- CuI [P3m1]: HSE06 theoretical min. direct gap 1.52 eV [experiment: CuI (F-43m): band gap 3.1 eV (approximate value)]
- CsAs3F10 [P21/m]: r2SCAN theoretical min. direct gap 4.96 eV
- RhSi3P3 [R3m]: HSE06 theoretical min. direct gap 1.69 eV
- Bi3TlMg4 [P4/mmm]: HSE06 theoretical min. direct gap 0.67 eV
- OsCrSr2O6 [R32]: r2SCAN+U theoretical min. direct gap 1.23 eV
- Ag2BaSiS4 [I-42m]: HSE06 theoretical min. direct gap 2.59 eV [experiment: smallest direct gap 2.7 eV (powder, diffuse reflectance)]
- α-Cs3Sb2Cl9 [P-3m1]: HSE06 theoretical min. direct gap 3.11 eV [experiment: Cs3Sb2Cl9 (orthorhombic beta phase, Pnma): optical gap 2.86 eV (UV-vis absorption)]
- arsenopyrite-type RuAsS: HSE06 theoretical min. direct gap 2.11 eV
- Hf5Sc2O13 [P1]: PBE theoretical min. direct gap 4.30 eV
- CdCaO2 [R-3m]: r2SCANh theoretical min. direct gap 3.27 eV, crystallographic density Dx 5.77 g/cc [experiment: Cd0.5Ca0.5O (alloy, Fm-3m): optical gap 2.83 eV]
- Hg2OF2 [Cmcm]: HSE06 theoretical min. direct gap 1.43 eV
- LiReO4 [P63mc]: HSE06 theoretical min. direct gap 5.98 eV
- K2LiMnF6 [I4/mmm]: r2SCAN+U theoretical min. direct gap 1.82 eV
- BiBaTeS2 [C2]: HSE06 theoretical min. direct gap 0.32 eV
- BeBaSiO4 [P31c]: HSE06 theoretical min. direct gap 6.36 eV
- Cd2SeS2I2 [Amm2]: HSE06 theoretical min. direct gap 2.20 eV, crystallographic density Dx 3.97 g/cc